## As1 Ga3 Se1 Te2 (Cm, #8)
r2SCAN+rVV10 results
bulk modulus B0: 42 GPa

## MnAl2O4 spinel
r2SCAN results
E_form: -2.93 eV atom⁻¹
lab value: formation enthalpy = -2104.6 kJ/mol, or -3.116 eV/atom (298 K)

## B2 Ba2 Mg1 O6 (R-3m, #166)
r2SCAN results
bulk modulus B0: 99 GPa

## YGe2 (yttrium germanide) (Cmmm, #65), (170) surface plane
r2SCAN results
specific surface energy: 0.71 J m⁻²

## Pd-Cu compound Pd4Cu3 (C2/m, #12), (100) surface plane
r2SCAN results
specific surface energy: 1.66 J m⁻²

## Tm2V3Ge4 (thulium vanadium germanide) (P21/c, #14), (100) surface plane
r2SCAN results
remark: on (100), N next to Tm and V, H to Ge, Tm and V
r²SCAN co-adsorption energy of adjacent NH3 fragments: -1.24 eV

## Nb-Fe-Co compound Nb2FeCo3 (P63/mmc, #194), (11-22) surface plane
r2SCAN results
specific surface energy: 2.60 J m⁻²

## Ge1 O5 Pb3 (P21, #4)
r2SCAN+rVV10 results
bulk modulus B0: 39 GPa

## YAl3Ge3 (yttrium aluminum germanide) (R-3, #148)
r2SCAN+rVV10 results
cell volume per atom: 21.7 Å3/atom

## Fe-Mn-Al compound Fe2MnAl (I4/mmm, #139), (112) surface plane
r2SCAN results
O adsorption energy (r2SCAN): -1.172 eV

## NaInSn2 (P212121), (001) surface
r2SCAN results
specific surface energy: 0.42 J m⁻²

## Ag1 F1 S1 Sr1 (P4/nmm, #129)
HSE06 results
theoretical band-gap energy: 2.37 eV

## AgInSnSe4 (silver indium tin selenide) (I-4, #82)
HSE06+D3 results
theoretical band-gap energy: 1.58 eV
lab value: AgInSnSe4 (tetragonal): band gap = 0.94 eV

## Ag8 In7 Se8 Tc1 Te8 (C2, #5)
r2SCAN+rVV10 results
ρ_calc: 5.93 g/cc
energy relative to competing phases: 86 meV/atom
cohesive energy: 3.20 eV atom⁻¹

## Gd-Pd-Ga compound GdPd2Ga (Pnma, #62), (101) surface plane
r2SCAN results
specific surface energy: 1.22 J m⁻²

## BiIr2O6 (P-31m)
r2SCAN results
total magnetic moment per atom: 0.00 Bohr magnetons per atom

## Sr3GaN3 (strontium gallium nitride) (P63/m, #176)
the study of doping limits (r2SCAN+rVV10, against HSE06's band edges) results
CBM energy minus n-type Fermi-level pinning energy: -1.361 eV
p-type Fermi-level pinning energy above the valence-band maximum: 0.83 eV

## In2AlP3 (indium aluminum phosphide) (I-4m2, #119), point defect Pd_In
the study of a defect (r2SCAN, against HSE06's band edges) results
E_form (mid-gap Fermi level, growth conditions favoring the defect): 2.14 eV
defect formation energy at mid-gap on the lowest-energy site under the most favorable growth conditions: 2.14 eV

## Er-U-Co compound Er2UCo2 (C2/m, #12)
r2SCAN results
ρ_calc: 11.69 g/cc
energy relative to competing phases: -8 meV/atom
density of states at the Fermi level: 0.74 per eV per atom

## Hg3ZnSe4 (mercury zinc selenide) (I-42m, #121)
r2SCANh results
total magnetic moment per atom: 0.00 Bohr magnetons per atom

## InGa2N3 (indium gallium nitride) (Cmc21, #36)
HSE06 with spin-orbit coupling where it matters, at 300 K results
HSE06 hole DOS mass: 1.98 mₑ

## Na2Te2O7 (Imma)
DD-r2SCANH with spin-orbit coupling results
bandgap difference (lowest direct − fundamental, DD-r2SCANH): 0.02 eV

## Ca-Au-In compound Ca3Au3In (Cmcm, #63)
r2SCAN results
cell volume per atom: 25.1 Å3/atom

## Ti-Ga compound Ti5Ga3 (I4/mcm, #140)
r2SCAN results
remark: the magnetic order is undecided
site magnetic moment (max.): 0.74 μ_B
saturation magnetization: 0.00 T
Fermi-level spin polarization magnitude: 0.00 %
energy change from FM to the most stable non-FM ordering: -1 meV per magnetic atom

## Sr3HoRhO6 (strontium holmium rhodium oxide) (R-3c, #167), (11-20) surface plane
r2SCAN results
specific surface energy: 0.99 J m⁻²

## orthorhombic Cu8GeS6
r2SCAN+rVV10 results
cell volume per atom: 15.5 Å3/atom
lab value: volume = 16.15 Å³/atom (293 K, diffraction)

## TiSnO4 (titanium tin oxide) (Cmmm, #65)
r2SCAN+rVV10 results
ρ_calc: 5.71 g/cc
energy relative to competing phases: 22 meV/atom
cohesive energy: 5.94 eV atom⁻¹

## Ti2Te (titanium telluride) (Pnma, #62)
PBEsol results
E_form: -0.53 eV atom⁻¹

## Dy-Zn-Ga compound DyZnGa (P63/mmc, #194)
PBEsol results
Hubbard-I f-to-conduction-band excitation energy: 4.0 eV

## Sr2Sn (Pnma), (112) surface
r2SCAN results
specific surface energy: 0.63 J m⁻²

## HgGa2O4 (mercury gallium oxide) (Fd-3m, #227)
r2SCAN results
E_form: -1.55 eV atom⁻¹

## Pt-Au compound Pt7Au (Fm-3m, #225)
r2SCAN results
bulk modulus B0: 256 GPa